DFT results

DFT-r2SCAN predicts that θ-Fe₃C has an average volume per atom of 9 Å3/atom. In the lab, it shows a volume of 9.69 Å³/atom (240 K, diffraction).

DFT-r2SCAN gives GdNi2Si2 in I4/mmm an average volume per atom of 15 Å3/atom.

DFT-r2SCAN gives monoclinic Ti₄Be₃Si₃ in P2₁/m a B0 of 139 GPa.

DFT-r2SCAN gives tetragonal CsAg₂P₄ in I4/mmm a density ρ of 4.82 g/cm3, an energy relative to competing phases of 67 meV atom⁻¹, a cohesive energy (E_coh) of 3.07 eV per atom and a total DOS at the Fermi energy of 0.23 per eV per atom.